According to SCAN, Li2RhScO4 (P-3m1) (remark: doubtful: the cell isn't fully relaxed) has an electron effective mass m* of 0.98 m_0.

According to PBE, a sheet of GeSb2Te4 (-2% biaxial strain in its plane) has a ΔE vs. the undeformed cell of 6.977 meV per atom and an average in-plane stress (tensile positive) of -2.398 N/m.

According to PET-MAD-S 1.6 (machine-learned potential), Pb2ZrTiO6 (R3m) (-1% uniaxial strain along [0001]) has a cell volume per atom of 13 Å^3/atom.

At the r2SCAN level, La2NiO4 (Fmmm) (+3% shear strain between [110] and [001]) shows a highest spin moment of any atom of 1.505 Bohr magnetons. In the lab, unstrained La2NiO4 (phase not stated) shows an ordered moment of 1.68 μB (for Ni, neutron diffraction).

According to PBE, Cu2Au8Ni5 (Immm) has a cell volume per atom of 15 Å^3/atom.

At the SevenNet-0 (machine-learned potential) level, LaRuSi (P4/nmm) (-3% biaxial strain in the (001) plane) shows a lowest zone-centre optic mode frequency (negative when imaginary) of 66.32 1/cm.

At the r²SCAN+D3(BJ) level, alpha-ThSi2-type LaSi2 (I41/amd) (+4.5% shear strain between [110] and [001]) shows a mean density of states in a window of roughly ±0.2 eV centred on E_F of 0.430 states/eV per atom.

According to MACE-MPA-0 (machine-learned potential), AgTe3 (Im-3m) (+0.75% uniaxial strain along [111]) has a cell volume per atom of 29 Å^3/atom. Experiment gives unstrained AgTe3 (R3m) a volume of 28.44 Å³/atom (diffraction).

According to PBEsol, elpasolite LaLiCs2Cl6 (remark: doubtful) has a harmonic mean of the directional hole effective masses of 1.760 m_0.

According to WC, Ni6PtCo3Fe2 (Pm) has a net magnetization of 1.2 μ_B/atom.

According to PBEsol, ordered Ta0.5Nb0.5C (P4/mmm) (-0.75% biaxial strain in the (110) plane) has a cell volume per atom of 11 Å^3/atom.

At the PBEsol level, Ni6Pt3Fe2Mn (Pmm2) shows a cell volume per atom of 12 Å^3/atom.

According to PBE, SnInAg2 (Cmmm) (-2% biaxial strain in the (010) plane) (remark: doubtful) has a mean density of states in a window of roughly ±0.2 eV centred on E_F of 0.293 states/eV per atom, an average Fermi velocity of 11.31 10⁵ m/s and a ΔE vs. the undeformed cell of 8.418 meV per atom.

At the SevenNet-l3i5 (machine-learned potential) level, AlGa2AsSb2 (P3m1) (+1.5% biaxial strain in the (0001) plane) shows a cell volume per atom of 28 Å^3/atom.

According to PBE, B27-TiB has a mean density of states in a window of roughly ±0.2 eV centred on E_F of 0.495 states/eV per atom.

At the r2SCAN level, TaLi3O4 (Pmn21) (+1% uniaxial strain along [001]) (remark: doubtful) shows a harmonic mean of the directional hole effective masses of 3.551 m_0.

At the PBEsol level, CsCl-type HgLa shows a D_calc of 9.962 g/cc, an average distance from each atom to its closest neighbor of 3.325 Å, a lattice parameter along the a axis of 3.839 Å and an average of the 8 shortest interatomic distances from the Hg site of 3.325 Å. Experiment gives it a = 3.845 Å (CsCl type, 298 K).

According to PBEsol, Hf2ZrTiO8 (P2) (+1.6% uniaxial strain along [001], other dimensions held) has a ΔE vs. the undeformed cell of 2.191 meV per atom and a σ_uniaxial (tensile > 0) of 3.247 GPa.

According to PBE+D3(BJ), ordered In0.25Ga0.75Te (P3m1) (+4.5% biaxial strain in the (0001) plane) (remark: doubtful) has a mean density of states in a window of roughly ±0.2 eV centred on E_F of 0.027 states/eV per atom.

According to PBE, Cu2Ni4PtCo (P3m1) has a mean density of states in a window of roughly ±0.4 eV centred on E_F of 1.187 states/eV per atom, a spin polarization near E_F of -63.22 % and a highest spin moment of any atom of 1.787 Bohr magnetons.

At the PBE level, VHfCSi (R3m) shows a mean density of states in a window of roughly ±0.2 eV centred on E_F of 0.664 states/eV per atom, an average Fermi velocity of 2.960 10⁵ m/s, a spin polarization near E_F of -0.29 % and a highest spin moment of any atom of 0.381 Bohr magnetons.

At the PBEsol level, TaScBa2O6 (Pmm2) (remark: doubtful) shows a harmonic mean of the directional hole effective masses of 1.635 m_0.

According to MACE-MPA-0 (machine-learned potential), ordered Mg0.5Zn0.5Te (Cm) has a cell volume per atom of 32 Å^3/atom.

According to PBE0, ordered Ge0.375Si0.625 (Pmm2) (+1% biaxial strain in the (001) plane) (remark: doubtful: the step to a band edge, which was taken from another method's bands, may not hold here) has a computed E_g of 1.5 eV.